DFT results

Calculations on Cu-site Ag (site 1 of 2) in Cu3Ti-type Cu₃Sn (4.17% Ag) with DFT (PBEsol) yield a density of electronic states g(E) within roughly 0.4 eV on either side of the Fermi level of 0.260 states/eV per atom.

With DFT-LDA, we obtain for Sr₂OS (112̄0) (R3̄m, #166) (7.9 Å film) an electron affinity (EA) of 1.4 eV.

Calculations on a sheet of ZrTiSe₄ (P2/m, #10) (3 layers) with PBE+D3(BJ) yield a WF of 5.4 eV.

With SevenNet-0 (machine-learned potential), we obtain for a sheet of Ge₂TeS a mixing energy relative to isostructural GeTe and GeS sheets of 24.85 meV/atom.

Calculations on S-site Cl (next to 4 Cd) in Cd₂HgS₃ (I4̄m2, #119) (1 in 15) with r2SCAN meta-GGA yield a lattice parameter a of 4.208 Å, a lattice constant c of 17.76 Å, an average bond length at the dopant site (4 nearest neighbors) of 2.792 Å and a relative change in volume per atom of 2.030 %.

With PBE0@PBE, we obtain for a sheet of molybdomenite (lead selenite) (1 layer) a calculated energy gap of 5.6 eV. Measurements on bulk PbSeO3 (P21/m) find a band gap of 3.17 eV.

With CHGNet 0.3.0 (machine-learned potential), we obtain for the (010) surface of MgV2O6 (C2/m) (3.5 Å film) a surface energy σ of 0.2 J/m².

With RPBE, we obtain for HfGe₂Si₃N₈ (Pm, #6) (remark: doubtful: it includes the strain energy of another functional's geometry) a ΔH_f of -0.5 eV per atom.

Calculations on a (10-10) film of MnSb (manganese antimonide) (about 10 Å thick, with P for the outermost Sb) with DFT (PBEsol) yield a density of electronic states g(E) within roughly 0.2 eV on either side of the Fermi level of 0.667 states/eV per atom, a near-E_F spin polarization of 3.00 % and a maximum site-projected spin moment of 2.992 μ_B.

With DFT (PBEsol), we obtain for SnGeSi2O8 (Pm) a CBM effective mass of 0.32 m₀.

With DFT (PBEsol), we obtain for the neutral Ni vacancy in Pt₃NiAl₄ (R3, #146) (32-atom cell, from the pure elements) an energy of formation of 1.2 eV.

Calculations on the (001) surface of FeB-type TiSi (Pnma) (5.0 Å film) with DFT (PBEsol) yield a density of electronic states g(E) within roughly 0.2 eV on either side of the Fermi level of 1.213 states/eV per atom.

Calculations on the neutral Ge vacancy in LaCo₂Ge (R3̄m, #166) (32-atom cell, from the pure elements) with DFT-LDA yield an energy of formation of 3.3 eV.

With DFT (PBE), we obtain for ScInSiGeO7 (P1) an average electronic part of the relative permittivity of 3.701 and an isotropically averaged refractive index n(λ → ∞) of 1.924.

Calculations on a sheet of Nb₂STe₂Se with HSE03 yield a WF of 5.2 eV.

With DFT (PBE), we obtain for GaAlP₂ (010) (Pmc2₁, #26) (20.2 Å film) a mean nearest-neighbour distance of 2.358 Å, a film thickness (nucleus to nucleus) of 18.32 Å and a minimum nearest-neighbour distance of 2.261 Å.

With HSE06@PBE, we obtain for a sheet of SnGeS₂Se₂ (Pm, #6) (1 layer) a calculated lowest direct bandgap of 1.026 eV.

Calculations on the (11-20) surface of Li2HfF6 (P-31m) (5.0 Å film) with HSE06@PBE yield a calculated lowest direct bandgap of 9.206 eV.

With RPBE, we obtain for YSc₂InN₄ (100) (I4̄m2, #119) (4.6 Å film) an E_vac − E_VBM of 3.1 eV.

Calculations on Nb-site Mo (3-fold site) in Ta₂NbN₃ (P3, #143) (1 in 6) with r2SCAN meta-GGA yield a lattice parameter a of 5.205 Å, a lattice constant c of 5.808 Å, an average bond length at the dopant site (3 nearest neighbors) of 2.023 Å and a relative change in volume per atom of -0.298 %.

With DFT-LDA, we obtain for TiMoN₂ (101̄0) (P3̄m1, #164) (7.4 Å film) a WF of 4.3 eV.

Calculations on the (101̄0) facet of LuS (lutetium monosulfide) (P6₃/mmc, #194) (15.7 Å film) with r2SCAN meta-GGA yield a WF of 3.8 eV.

With DFT (PBEsol), we obtain for In2GaAlO6 (R3) a mass per unit volume of 6.601 g/cm^3, a mean nearest-neighbour distance of 1.956 Å, a lattice parameter a of 5.205 Å, a lattice constant c of 13.59 Å, a mean Ga–neighbor distance (6 nearest neighbors) of 2.018 Å and a mean In–neighbor distance (6 nearest neighbors) of 2.186 Å.

Calculations on beta-ditantalum nitride with DFT (PBEsol) yield a mass per unit volume of 15.86 g/cm^3, a mean nearest-neighbour distance of 2.138 Å, a lattice parameter a of 5.267 Å, a lattice constant c of 4.917 Å and a mean Ta–neighbor distance (3 nearest neighbors) of 2.146 Å. In the lab, it shows a = 5.285, c = 4.919 Å. In the lab, Ta2N (phase not stated) shows a density of 15.42 g/cm³ (300 K).

With DFT-LDA, we obtain for SnCdSSe (R3m, #160) a calculated lowest direct bandgap of 0.673 eV.

With HSE06@PBE, we obtain for MgZnO₂ (110) (P4/mmm, #123) (8.4 Å film) a calculated lowest direct bandgap of 4.497 eV. As measured, MgZnO2 (alloy, P63mc) has a band gap of 4.5 eV (film).

Calculations on a neutral Al interstitial in BaFe2Al9 (P6/mmm) (24-atom cell) with DFT (PBEsol) yield a density of electronic states g(E) within roughly 0.4 eV on either side of the Fermi level of 0.436 states/eV per atom.

With DFT (PBEsol), we obtain for a sheet of Sb2S3 an electron affinity (EA) of 4.8 eV.

Calculations on TiNbB₂ (010) (Amm2, #38) (8.2 Å film) with DFT-LDA yield a density of electronic states g(E) within roughly 0.2 eV on either side of the Fermi level of 0.737 states/eV per atom.

With DFT (PBE), we obtain for HfZr₂CN₂ (010) (Imm2, #44) (6.9 Å film) (remark: doubtful: it includes the strain energy of another functional's geometry) a surface energy σ of 1.5 J/m².

With DFT-LDA, we obtain for a neutral Te-on-Sb antisite defect in GeBiSbTe₄ (R3m, #160) (28-atom cell, from the pure elements) an energy of formation of 0.8 eV.

Calculations on a (110) film of RuAl (about 12 Å thick, with Ti for the outermost Al) with rev-vdW-DF2 yield a density of electronic states g(E) within roughly 0.2 eV on either side of the Fermi level of 0.655 states/eV per atom.